monoclinic In3AlPAs3 [Cm, No. 8] by r²SCAN => unit cell dimension a 13.95 Å, b 4.205 Å, c-axis length 7.277 Å, calculated density 4.955 g cm⁻³, average nearest-neighbor distance 2.516 Å, conventional unit cell angle β 99.87 °
orthorhombic Y2Ni2Ga [Immm, No. 71], -1.5% isotropic strain within the (001) plane by LDA => V/N 16.9 Å³ per atom
CoPSe [P213] by HSEsol+SOC => computed min. direct gap 2.024 eV
orthorhombic Cu2CdSnS2Te2 [Fmm2, No. 42], at 0.5 GPa by PET-OMat-S (machine-learned potential) => lowest zone-center optical phonon frequency (negative if imaginary) 43.94 cm-1
Mg3BN3 [P4/mmm] by r²SCAN => unit cell dimension a 3.085 Å, c-axis length 7.843 Å, calculated density 2.797 g cm⁻³, average nearest-neighbor distance 1.751 Å, smallest first-neighbour distance of nitrogen 1.341 Å, distance from N to its farthest first-shell neighbor 2.181 Å [experiment: Mg3BN3 (hexagonal, Mg3BN3(I), low-pressure phase, P63/mmc): density 2.39 g/cm³]
tetragonal In2B3N5 [I-4m2, No. 119], at 2 GPa by PBEsol (remark: without LO-TO splitting) => highest-frequency Γ mode without LO–TO splitting 1027 cm-1
rhombohedral CoWF6 [R-3, No. 148] by r²SCAN => V/N 13.1 Å³ per atom
cubic Ti3Pt [Pm-3n, No. 223], +2% isotropic strain within the (111) plane by PET-OMAD-S (machine-learned potential) => lowest zone-center optical phonon frequency (negative if imaginary) 117.6 cm-1
monoclinic ScAlSi2O7 [C2, No. 5] by PBE0 => computed min. direct gap 7.419 eV
Pd2Sn2SeS5 [Cm] by r²SCAN+rVV10 => average distance d_avg from Se to the 2 nearest atoms 2.447 Å, average distance d_avg from S to the 2 nearest atoms 2.376 Å
rhombohedral Sr2TeBr2 [R-3m, No. 166], [0001] axis strained by +2.25%, remaining dimensions unchanged by MACE-MPA-0+D3(BJ) (machine-learned potential) => energy relative to the unstrained structure 0.496 meV/atom, uniaxial stress (tension positive) 0.170 GPa
Ag2InGaS4 [I-4] by MACE-MPA-0 (machine-learned potential) => lowest zone-center optical phonon frequency (negative if imaginary) 40.65 cm-1
In3AlAs3Sb [Pmm2] by PET-MAD-S 1.6 (machine-learned potential) => V/N 28.3 Å³ per atom
tetragonal Cs2ZnSiTe4 [I-42m, No. 121] by N12 => ΔH_f -0.55 eV/atom
hexagonal Sc2TiB6 [P6/mmm, No. 191] by HSE06 (remark: doubtful: it includes the strain energy of another functional's geometry) => ΔH_f -0.97 eV/atom
NiWO4 [P2/c], +2% biaxial strain in the (001) plane, other dimensions held by r²SCAN+rVV10 (remark: not the ground state) => maximum site-projected spin moment 1.690 Bohr magnetons, energy relative to the unstrained structure 9.981 meV/atom, average in-plane stress (σ_xx + σ_yy)/2 (tensile > 0) 7.237 GPa [experiment: unstrained NiWO4 (P2/c): ordered moment 2.25 μB (single crystal, for Ni, single-crystal neutron diffraction)]
tetragonal ZrNbAs [I4/mmm, No. 139] by PET-OMAD-S (machine-learned potential) => lowest zone-center optical phonon frequency (negative if imaginary) 89.86 cm-1
rhombohedral HfTeHBr [R3m, No. 160] by HSE06+D3(BJ) => lowest zone-center optical phonon frequency (negative if imaginary) 115.2 cm-1
BaCaBiSbO6 [R3] by PBEsol+D3(BJ) => V/N 14.5 Å³ per atom
tetragonal Sr2MnO2Cl2 [I4/mmm, No. 139], [001] axis strained by +1.6%, remaining dimensions unchanged by MS1 => maximum site-projected spin moment 4.482 Bohr magnetons
rhombohedral Nb2W5 [R-3m, No. 166], -0.5% isotropic strain within the (0001) plane by r²SCAN (remark: without LO-TO splitting) => highest-frequency Γ mode without LO–TO splitting 245 cm-1
rhombohedral KNa2Au3Sb2 [R-3m, No. 166] by rMGGAC => effective mass of electrons 0.17 m_0
2H-AgInO2 [P63/mmc] by GW (G0W0 from LDA) => computed bandgap 1.64 eV [experiment: AgInO2 (α, delafossite, R-3m): band gap 1.9 eV]
monoclinic PoTeCl2 [C2/m, No. 12] by r²SCAN+D3(BJ) => ΔH_f -0.52 eV/atom
rhombohedral NaGeAs [R3m, No. 160] by PBEsol (remark: doubtful: the gap is so narrow that the bands may be inverted) => effective mass of electrons 0.24 m_0
tetragonal In3Ga2Al2P7 [I-4m2, No. 119] by PET-OMAD-S (machine-learned potential) => B_0 73 GPa
orthorhombic SiTe [Cmc2_1, No. 36], -2% isotropic strain within the (010) plane by GW (G0W0 from r²SCAN) => computed min. direct gap 1.160 eV
tetragonal SrPtMg2Si [I4mm, No. 107] by r²SCAN => phonon contribution to the basal-plane electrical resistivity at 300 K 26.90 uOhm cm, phonon contribution to the c-axis resistivity at 300 K 6.565 uOhm cm, total EPC strength λ 0.259, mean free path of electrons at 300 K 14.90 nm
trigonal HfMoSi2C4 [P3m1, No. 156] by HSE06 => V/N 12.2 Å³ per atom
tetragonal Ag2CuSiTe4 [I-42m, No. 121], uniaxial strain ε = +2% along [001] by HSE06 => computed bandgap 0.00 eV
monoclinic NiC2N2SeS [Cm, No. 8], uniaxial strain ε = -1.5% along [010] by LDA => computed bandgap 0.00 eV
tetragonal MnCo5P [P4/mmm, No. 123] by WC => total magnetic moment per atom 0.26 μB per atom